Formula; Space group; experiment; Theory; Result
GeK2S4Zn; I-4; -; HSE06; "computed direct band gap 3.63 eV; computed energy gap including spin-orbit interaction 3.63 eV"
AgH3NaRb; P21/m; -; HSE06; "computed direct band gap 3.73 eV; computed energy gap including spin-orbit interaction 3.40 eV"
In2O6Pu; P42/mnm; -; HSE06; computed direct band gap 2.48 eV
Cu2MgSi4O12; P-1; -; HSE06; "computed direct band gap 2.76 eV; computed energy gap including spin-orbit interaction 2.62 eV"
C13H23BrO; P21; -; HSE06; "computed direct band gap 5.55 eV; computed energy gap including spin-orbit interaction 5.55 eV"
GeO6PaSc; P-31c; -; HSE06; "computed direct band gap 4.76 eV; computed energy gap including spin-orbit interaction 4.62 eV; computed spin-orbit-corrected direct band-gap energy 4.65 eV"
FeAt2; Ibam; -; r2SCAN+rVV10; "computed direct band gap 1.05 eV; computed energy gap including spin-orbit interaction 1.07 eV"
CsCuF5Pd; Imma; -; r2SCAN; computed direct band gap 0.27 eV
BiSeI (bismuth selenoiodide); P21/m; BiSeI (Pnma): smallest direct gap = 1.39 eV (film, room-temperature photoluminescence peak), optical gap = 1.28 eV (optical absorption); r2SCAN+rVV10; "computed direct band gap 1.78 eV; computed energy gap including spin-orbit interaction 0.81 eV"
Tl2HgUCl6; P1; -; HSE06; computed direct band gap 2.97 eV
CeO6Tl2U; Fm-3m; -; r2SCAN; "computed direct band gap 1.56 eV; computed energy gap including spin-orbit interaction 1.39 eV"
YbAlO3; Pnma; optical gap = 5.0 eV (295 K, optical absorption edge); HSE06; computed direct band gap 4.60 eV
C24H18Cl4N2O8; P-1; -; HSE06; "computed direct band gap 1.60 eV; computed energy gap including spin-orbit interaction 1.58 eV"
InPb8Rb5; R-3m; -; HSE06; "computed direct band gap 0.41 eV; computed energy gap including spin-orbit interaction 0.50 eV; computed spin-orbit-corrected direct band-gap energy 0.50 eV"
C14H14S2; P21; -; r2SCAN+rVV10; computed direct band gap 3.77 eV
Cl6NpSe4; P-1; -; HSE06; computed direct band gap 1.93 eV